Computed values

We ran HSE on a neutral O vacancy (site 1 of 4) in TaVO$_5$ in Pnma (periodic cell with 28 atoms) and found that its computed widest gap in the density of states around E$_F$ is 1.799 eV, its computed HOMO-LUMO gap is 0.861 eV, its net spin magnetization integrated over the cell is 2 Bohr magnetons and its highest spin moment of any atom is 1.649 Bohr magnetons. When BiSb$_3$Se$_3$Te$_3$ in Cm is calculated with HSE06@PBE, the computed widest gap in the density of states around E$_F$ is 0.367 eV and the computed HOMO-LUMO gap is 0.367 eV. When a neutral Ge vacancy (4-fold site) in Ge$_3$Si$_3$N$_8$ in Imm2 (periodic cell with 28 atoms) is calculated with r²SCAN (remark: doubtful: the cell, or its vacuum, may be too small for this result), the computed widest gap in the density of states around E$_F$ is 1.600 eV and the computed HOMO-LUMO gap is 0.000 eV. When In$_3$AlPAs$_3$ in P3m1 is calculated with PBE+D3(BJ), the computed widest gap in the density of states around E$_F$ is 0.310 eV and the computed HOMO-LUMO gap is 0.310 eV. When a neutral O vacancy (site 3 of 4) in MnZnO$_2$ in P1 (periodic cell with 32 atoms) is calculated with HSE, the computed widest gap in the density of states around E$_F$ is 2.439 eV, the computed HOMO-LUMO gap is 2.439 eV, the net spin magnetization integrated over the cell is 0.000 Bohr magnetons and the highest spin moment of any atom is 4.025 Bohr magnetons. When an As-on-Te substitution in PbGeSTe in R3m (25% As substitution) is calculated with WC, the computed widest gap in the density of states around E$_F$ is 0.262 eV and the computed HOMO-LUMO gap is 0.000 eV. We ran HSE on an In-on-Bi substitution in tetragonal scheelite BiVO$_4$ (on 1 of 4 sublattice sites) and found that its computed widest gap in the density of states around E$_F$ is 3.085 eV and its computed HOMO-LUMO gap is 3.085 eV. When a Sn-on-Ga substitution (site 1 of 3) in Ga$_3$AlO$_6$ in Cm (11.1% Sn substitution) is calculated with GGA-PBE, the computed widest gap in the density of states around E$_F$ is 1.935 eV and the computed HOMO-LUMO gap is 0.000 eV. As measured, Al0.5Ga1.5O3 (alloy, monoclinic beta, C2/m) has a band gap of 5.15 eV (film, XPS energy loss onset). When CdZnS2 in R3m is calculated with GGA-PBEsol, the computed widest gap in the density of states around E$_F$ is 1.249 eV and the computed HOMO-LUMO gap is 1.249 eV. When F substituting for O in anatase TiO2 in I41/amd (1 in 20) is calculated with GGA-PBE, the computed widest gap in the density of states around E$_F$ is 2.235 eV and the computed HOMO-LUMO gap is 0.000 eV. Experiment gives undoped TiO2 (anatase, I41/amd) a band gap of 3.2 eV. We ran PBE0@PBE on a N-on-O substitution in corundum (Al$_2$O$_3$) (on 1 of 24 sublattice sites) and found that its computed widest gap in the density of states around E$_F$ is 4.335 eV, its computed HOMO-LUMO gap is 3.605 eV, its net spin magnetization integrated over the cell is 1 Bohr magnetons and its highest spin moment of any atom is 0.267 Bohr magnetons. As measured, undoped Al2O3 (α, R-3c) has a band gap of 8.8 eV (300 K). When a sheet of MoSe2 is calculated with HSE, the computed widest gap in the density of states around E$_F$ is 2.137 eV and the computed HOMO-LUMO gap is 2.137 eV. When a neutral S vacancy in TlScS$_2$ in P6$_3$/mmc ((0001)-oriented, in-plane biaxial strain of +1%, supercell size 32 atoms) is calculated with GGA-PBE (remark: doubtful), the computed widest gap in the density of states around E$_F$ is 0.436 eV. Measurements on undoped TlScS2 (P63/mmc) find a band gap of 1.51 eV (optical). When AlGaMgO4 in R3m is calculated with PBE0@PBE, the computed widest gap in the density of states around E$_F$ is 5.356 eV and the computed HOMO-LUMO gap is 5.356 eV. We ran LAK on an In-on-Ga substitution (site 1 of 3) in Ga$_5$Al$_2$Sb$_7$ in Imm2 (on 1 of 10 sublattice sites) and found that its computed widest gap in the density of states around E$_F$ is 0.925 eV and its computed HOMO-LUMO gap is 0.925 eV. We ran r²SCAN on an O-on-F substitution in cubic ZnZrF$_6$ (4.17% O substitution) and found that its computed widest gap in the density of states around E$_F$ is 5.507 eV and its computed HOMO-LUMO gap is 0.000 eV. When a Zn-on-Al substitution (next to 3 As and 1 Sb) in Al$_2$AsSb in R3m (on 1 of 14 sublattice sites) is calculated with GGA-PBE, the computed widest gap in the density of states around E$_F$ is 0.470 eV and the computed HOMO-LUMO gap is 0.000 eV. We ran GGA-PBE on Re substituting for Ru in FeSi-type RuSi in P213 (12.5% Re) and found that its computed widest gap in the density of states around E$_F$ is 0.207 eV and its computed HOMO-LUMO gap is 0.000 eV. Experimentally, undoped RuSi (P213) has a band gap of 0.31 eV (activated resistivity). When ZnInGaTe$_4$ in I$\bar{4}$ is calculated with DFT-LDA, the computed widest gap in the density of states around E$_F$ is 0.949 eV and the computed HOMO-LUMO gap is 0.949 eV. When a neutral Cs vacancy in CsCaH3 in R-3m (under -1% of biaxial strain in the (111) plane (on the ordered crystal's own axes), 45-atom cell) is calculated with HSE, the computed widest gap in the density of states around E$_F$ is 4.122 eV, the computed HOMO-LUMO gap is 0.000 eV and the highest spin moment of any atom is 0.026 Bohr magnetons. We ran optB88-vdW on a S-on-N substitution (next to 6 Sc) in Sc$_3$AlN$_4$ in R$\bar{3}$m (6.25% S substitution) and found that its computed widest gap in the density of states around E$_F$ is 0.235 eV and its computed HOMO-LUMO gap is 0.000 eV. When a P-on-O substitution (site 1 of 2) in PbAl$_2$SnO$_6$ in R3 (8.33% P substitution) is calculated with rSCAN, the computed widest gap in the density of states around E$_F$ is 0.594 eV and the computed HOMO-LUMO gap is 0.594 eV. We ran HSE06@PBE on a N-on-O substitution (site 3 of 3) in GeSi$_3$O$_8$ in Cmmm (12.5% N substitution) (remark: doubtful) and found that its computed widest gap in the density of states around E$_F$ is 2.791 eV. We ran GGA-PBEsol on a neutral Al-on-Ga antisite in Ga$_2$AlN$_3$ in Imm2 (periodic cell with 30 atoms) and found that its computed widest gap in the density of states around E$_F$ is 2.550 eV and its computed HOMO-LUMO gap is 2.550 eV. When Ga2AlN3 (alloy, P63mc) is measured, the band gap is 4.09 eV (film, photoluminescence peak). When a neutral Sn-on-Zr antisite in Ba$_2$ZrSnO$_6$ in Fm$\bar{3}$m (periodic cell with 40 atoms) is calculated with B3LYP, the computed widest gap in the density of states around E$_F$ is 4.468 eV and the computed HOMO-LUMO gap is 4.468 eV. As measured, undoped BaZr0.5Sn0.5O3 (alloy, Pm-3m) has a band gap of 4.2 eV (UV-vis diffuse reflectance at room temperature). When Ga$_3$AlAs$_4$ in Amm2 is calculated with DFT-LDA, the computed widest gap in the density of states around E$_F$ is 0.282 eV and the computed HOMO-LUMO gap is 0.282 eV. Measurements on Ga0.75Al0.25As (alloy, F-43m) find a band gap of 1.81 eV (film, 300 K, direct, reflectivity). When a neutral Sb vacancy (site 3 of 3) in BiSb3SeTe5 in Cm (30-atom cell) is calculated with HSE, the computed widest gap in the density of states around E$_F$ is 0.388 eV and the computed HOMO-LUMO gap is 0.000 eV. We ran GGA-PBEsol on a substitutional P impurity in gray selenium (Se) ((0001)-oriented, in-plane biaxial strain of +1.6%, 1 of 27 sites doped) and found that its computed widest gap in the density of states around E$_F$ is 0.261 eV and its computed HOMO-LUMO gap is 0.000 eV. When undoped Se (P3121) is measured, the band gap is 1.8 eV (298 K). We ran r2SCAN0 on TiSnS$_3$Se in P3m1 and found that its computed widest gap in the density of states around E$_F$ is 1.631 eV and its computed HOMO-LUMO gap is 1.631 eV. We ran PBE+D3(BJ) on a neutral N vacancy in FeOCl-type ZrNBr (periodic cell with 24 atoms) and found that its computed widest gap in the density of states around E$_F$ is 1.365 eV and its computed HOMO-LUMO gap is 0.000 eV. When a neutral Se-on-Hg antisite in Mg$_3$HgS$_2$Se$_2$ in Pmm2 (periodic cell with 32 atoms) is calculated with r2SCAN+D4, the computed widest gap in the density of states around E$_F$ is 1.484 eV and the computed HOMO-LUMO gap is 1.484 eV. We ran GGA-PBE on a Pb-on-Al substitution in rhombohedral perovskite BiAlO$_3$ (on 1 of 8 sublattice sites) and found that its computed widest gap in the density of states around E$_F$ is 1.245 eV and its computed HOMO-LUMO gap is 0.232 eV.